{"compound": "SiGe", "space_group": "P-6m2", "method": "WC", "computed smallest direct gap [eV]": 0.502}
{"compound": "Cs4 Cu1 Rb1 Sb2", "space_group": "R-3m", "system": "+1% uniaxial strain along [1-100]", "method": "HSE", "mean electron mass [electron masses]": 0.20}
{"compound": "Ag1 P1 S1", "space_group": "Pnma", "system": "+1.5% shear strain between [010] and [100]", "method": "HSE", "mean distance to the nearest neighbour [Å]": 2.186, "shortest distance from P to its first shell of neighbours [Å]": 2.058, "longest distance from P to its first shell of neighbours [Å]": 2.443}
{"compound": "Al4 Ge1 Sb2 Se1", "space_group": "I-42m", "method": "GGA-PBEsol", "mean electron mass [electron masses]": 0.12}
{"compound": "yttrium orthoarsenate", "space_group": "P21/c", "method": "rSCAN", "hole mass (harmonic mean over directions) [m_e]": 1.369}
{"compound": "Ca2IrNi3P4", "space_group": "P-4m2", "system": "at 16 GPa", "method": "GGA-PBEsol", "volume [Å³ per atom]": 13.2}
{"compound": "Ga3 Ti2 Zn1", "space_group": "Cmmm", "system": "-1.5% uniaxial strain along [100]", "method": "r²SCAN", "volume [Å³ per atom]": 15.1}
{"compound": "Cu4 P3 S4", "space_group": "P-1", "method": "PET-OMAD-S (machine-learned potential)", "bulk modulus [GPa]": 52}
{"compound": "Al4 Ir3 Pt1", "space_group": "Im-3m", "method": "HSE", "density of states within about 0.2 eV of the Fermi level [states/eV per atom]": 0.359}
{"compound": "Ir1 La1 Sn2", "space_group": "Cmcm", "method": "optB88-vdW", "density of states within about 0.2 eV of the Fermi level [states/eV per atom]": 0.477}
{"compound": "MgTaAu6", "space_group": "P4/mmm", "method": "HSE", "lowest optical phonon at the zone centre (negative if imaginary) [cm⁻¹]": 44.95}
{"compound": "Ru3 V1", "space_group": "P63/mmc", "system": "+5.4% shear strain between [0001] and [11-20]", "method": "r²SCAN", "computed band gap [eV]": 0.00}
{"compound": "MoPt2Se3Te3", "space_group": "Cm", "method": "HSE", "net moment [μB per atom]": 0.26}
{"compound": "tongbaite (trichromium dicarbide)", "method": "MACE-MPA-0 (machine-learned potential)", "volume [Å³ per atom]": 8.6, "expt.": "volume = 8.98 Å³/atom (diffraction)"}
{"compound": "Au3 Ti1", "space_group": "Pm-3m", "method": "BLYP", "net moment [μB per atom]": 0.00}
{"compound": "C7H4BrNO", "space_group": "P21", "system": "at 2 GPa", "method": "HSE06+D3", "volume [Å³ per atom]": 10.5, "expt.": "C7H4BrNO (P21) at ambient pressure: volume = 11.71 Å³/atom (100 K, diffraction)"}
{"compound": "Ge2 Pb1 Si1", "space_group": "Pmm2", "method": "LDA", "density of states within about 0.2 eV of the Fermi level [states/eV per atom]": 0.125}
{"compound": "CsInAs", "space_group": "C2/m", "method": "TM", "volume [Å³ per atom]": 34.7}
{"compound": "Au2 V1 Zr3", "space_group": "Cm", "method": "GGA-PBEsol", "remark": "doubtful: the result may have an error that comes from the set-up or the analysis", "mean distance from the Zr site to its first shell of neighbours [Å]": 3.094}
{"compound": "Co4 Fe8 Ge3 Si1", "space_group": "P-43m", "method": "r²SCAN", "elastic constant C44 [GPa]": 143.5, "largest spin moment on one atom [μB]": 2.901, "Poisson's ratio (Hill average)": 0.304, "longitudinal speed of sound in a polycrystal [km/s]": 5.963, "transverse speed of sound in a polycrystal [km/s]": 3.162, "elastic Debye temperature [K]": 468.1}
{"compound": "Y6As5S", "space_group": "C2/m", "system": "+3% biaxial strain in the (001) plane, other dimensions held", "method": "r²SCAN", "density of states within about 0.4 eV of the Fermi level [states/eV per atom]": 0.176, "energy relative to the unstrained cell [meV/atom]": 25.06, "mean in-plane stress, positive in tension [GPa]": 5.282}
{"compound": "Ga5 N2 P1 Sb2", "space_group": "R3m", "method": "SOGGA", "remark": "doubtful: it includes the strain energy of another functional's geometry", "energy of formation [eV per atom]": 0.07}
{"compound": "Al6 As1 N5", "space_group": "R3", "method": "HSE", "mean electron mass [electron masses]": 0.26}
{"compound": "HfTiMo2O10", "space_group": "P-1", "system": "+0.8% uniaxial strain along [001]", "method": "GGA-PBEsol", "energy relative to the unstrained cell [meV/atom]": 0.694, "uniaxial stress, positive in tension [GPa]": 1.788}
{"compound": "La4Y3AlO12", "space_group": "P-1", "system": "+1.2% biaxial strain in the (100) plane", "method": "r²SCAN", "lattice constant a [Å]": 5.671, "lattice constant b [Å]": 5.998, "lattice constant c [Å]": 8.487, "density [g/cm³]": 5.991, "mean distance to the nearest neighbour [Å]": 2.166, "shortest distance from Al to its first shell of neighbours [Å]": 1.949}
{"compound": "Cs2AgAuCl5F", "space_group": "Fmm2", "method": "GGA-PBEsol", "energy of formation [eV per atom]": -1.25}
{"compound": "Cd2 Mg3 Se6 Zn1", "space_group": "P3m1", "method": "GGA-PBEsol", "bulk modulus [GPa]": 51}
{"compound": "KNa4Br5", "space_group": "Immm", "method": "mBEEF", "computed band gap [eV]": 5.29}
{"compound": "Mg7 S5 Se2", "space_group": "R-3m", "method": "HSE", "lattice constant a [Å]": 3.723, "lattice constant c [Å]": 63.84, "density [g/cm³]": 3.175, "mean distance to the nearest neighbour [Å]": 2.623, "shortest distance from Se to its first shell of neighbours [Å]": 2.683, "longest distance from Se to its first shell of neighbours [Å]": 2.683}
{"compound": "trüstedtite (trinickel tetraselenide)", "system": "+1.5% biaxial strain in the (001) plane, other dimensions held", "method": "HSE", "computed band gap [eV]": 0.00, "expt.": "unstrained Ni3Se4 (C2/m): band gap = 0 eV (metallic, no gap)"}
{"compound": "Al4 Ge1 O4", "space_group": "Cmc21", "method": "GGA-PBEsol", "volume [Å³ per atom]": 15.6}
{"compound": "V15Fe", "space_group": "Cmmm", "system": "at 4 GPa", "method": "r²SCAN", "longest distance from V to its first shell of neighbours [Å]": 2.989, "change in volume [%]": -1.907}